First-principles data

vdW-DF3-opt1 run on Bi1 La1 Rb2 Se4 in #10 finished: E_form = -1.33 eV/atom
LDA run on Cd1 Mg2 O6 Zn3 in #156, -1.6% isotropic strain within the (10-10) plane finished: calculated band gap = 1.40 eV
r2SCAN run on Ru2Al3 in I4/mmm (remark: without LO-TO splitting) finished: highest phonon wavenumber at q = 0 (without LO–TO splitting) = 414 cm-1
PET-OMat-S (machine-learned potential) run on Lu4SnC2As in P-6m2 finished: E_form = -0.73 eV/atom
r2SCAN run on silver dicyanamide in #62, -1% isotropic strain within the (001) plane finished: cell volume per atom = 14.6 Å³ per atom [experiment: unstrained AgC2N3 (Pnma): volume = 14.53 Å³/atom (diffraction)]
r2SCAN run on GaAlAs2 in Pmm2 finished: E_form = -0.54 eV/atom
rVV10 run on ordered In1.5Al0.5S3 in #8 finished: cell volume per atom = 23.3 Å³ per atom
HSE06 run on ordered Mg0.5Cd0.5GeAs2 in #82, under uniaxial strain of +2% in the [100] direction, other dimensions fixed finished: frequency of the lowest Γ-point optical mode (negative values denote imaginary frequencies) = 61.67 cm-1
HSE06 run on Ba3 N2 S2 Sr2 in #8 (remark: doubtful) finished: hole effective mass mh* harmonically averaged over directions = 2.574 mₑ
EAM (force field) run on Au1 Ni1 in #129 (remark: doubtful: it relaxed to a cell whose proportions differ from the given one's by over 8%) finished: cell volume per atom = 14.0 Å³ per atom
PBEsol run on Ba2 Cl1 N1 in #166 finished: E_form = -1.43 eV/atom
PET-OMat-S+D3(BJ) (machine-learned potential) run on ordered InSe0.5S0.5 in #8 (remark: doubtful: it relaxed to a cell whose proportions differ from the given one's by over 8%) finished: cell volume per atom = 24.1 Å³ per atom